Simulation summary

formula	symmetry	case	method	remark	volume [Å³ per atom]	experiment
In3Pt2	C2/m, #12	-	PET-OMat-S (machine-learned potential)	-	20.8	-
Cs2K2OBr2	I4/mmm, #139	-	GGA-PBEsol	-	34.4	-
ZnWO4	P2/c	-	LDA	-	10.6	volume 11.07 Å³/atom (293 K, diffraction)
tetragonal barium metatitanate	-	(110)-plane biaxial strain: -2.4%	r²SCAN	-	12.5	unstrained BaTiO3 (P4mm): volume 12.81 Å³/atom (298 K, diffraction)
CoRh3As4	Pm, #6	-	r2SCAN+rVV10	-	14.9	-
W2AuPd3	Pmm2	+1.6% uniaxial strain along [001]	CHGNet 0.3.0 (machine-learned potential)	-	15.8	-
dimagnesium silicate	Fddd, #70	-	r²SCAN	-	10.4	Mg2SiO4 (Pnma): volume 10.37 Å³/atom (diffraction)
MgPt3Se8	R-3m, #166	-	r2SCAN+D3(BJ)-ATM	-	22.0	-
Ti4RhPd	P4/mmm, #123	-	r²SCAN	-	15.6	-
CsKLi2Te2	P4mm, #99	-	r²SCAN	-	33.6	-
Ag2In4Ni2BiSb3	C2, #5	-	HSE	-	21.9	-
Al3Zn2Sn	P4/mmm	-	GGA-PBEsol	-	17.5	-
AgRhSe2	R3m, #160	-	GGA-PBEsol	-	18.9	-
mercury(I) nitrite	P21/c, #14	-	HSE06+D3(BJ)	doubtful: it relaxed to a cell whose proportions differ from the given one's by over 8%	17.4	-
NbBTe	R-3m, #166	-	HSE06+D3(BJ)	-	15.6	-
Ta3NbMn2	Fmm2, #42	-	MACE-MPA-0 (machine-learned potential)	-	16.1	-
WNbCSn	P-6m2	-	PET-MAD-S 1.6 (machine-learned potential)	-	15.2	-
AuPS2	Pm, #6	-	BEEF-vdW	-	25.2	-
Mg3ZnCd	Imm2, #44	-	GGA-PBEsol	-	20.6	-
Y2ZrN3	P-3m1, #164	under an applied pressure of 4 GPa	r2SCAN+D3(BJ)	-	13.2	-
Sr2Au	Pnnm	+2.4% biaxial strain in the (010) plane	PET-MAD-S 1.6 (machine-learned potential)	-	42.1	-
MgZnS2	Pna21, #33	-	GGA-PBEsol	-	20.9	-
BaAuIn3	I4mm, #107	-	MS0	-	27.4	-
lanthanum indium oxide	R-3c, #167	-	r²SCAN	-	14.1	LaInO3 (Pnma): volume 13.97 Å³/atom (295 K, diffraction)